r²SCAN run on Sr₉Bi₃Ir₈O₃₆ in R3 finished: volume per atom = 15.4 Å^3/atom
r²SCAN run on BaGe₂O₃ in R32 finished: volume per atom = 20.5 Å^3/atom
r²SCAN run on La2YB3O9 in C2/c finished: volume per atom = 12.0 Å^3/atom
r2SCAN+D4 run on Ta₇Nb₆Te₂₆ in R-3c finished: volume per atom = 28.9 Å^3/atom
r²SCAN run on BaCuGe in Pnma finished: volume per atom = 27.1 Å^3/atom
r²SCAN run on Eu₆ClF₁₃ in P2₁/c finished: volume per atom = 14.9 Å^3/atom
r²SCAN run on Cu₁₁ZnGa₄ in Cmm2 finished: volume per atom = 12.3 Å^3/atom
r²SCAN run on Sc4TlPbB6 in P3m1 finished: volume per atom = 13.7 Å^3/atom
r²SCAN run on HfIrZn in Cmcm finished: volume per atom = 16.7 Å^3/atom
r²SCAN run on Pt₂Hg₃ in R-3c finished: volume per atom = 20.0 Å^3/atom
BEEF-vdW run on LuScPd in I4₁/amd finished: volume per atom = 21.9 Å^3/atom
HSE run on Li12Nb4O15(O2) in Cm finished: volume per atom = 9.3 Å^3/atom
r²SCAN run on BaGa(BO₃)F₂ in P6₃/m finished: volume per atom = 12.4 Å^3/atom; vs experiment: volume = 12.54 Å³/atom (diffraction)
r2SCAN+U+rVV10 run on Ti₂VO₆ in P4₂/mnm finished: volume per atom = 10.2 Å^3/atom
r²SCAN run on Sc₇Ga(AsO₄)₈ in I-42m finished: volume per atom = 11.4 Å^3/atom
r²SCAN run on BaThZn2Si2 in P-3m1 finished: volume per atom = 23.7 Å^3/atom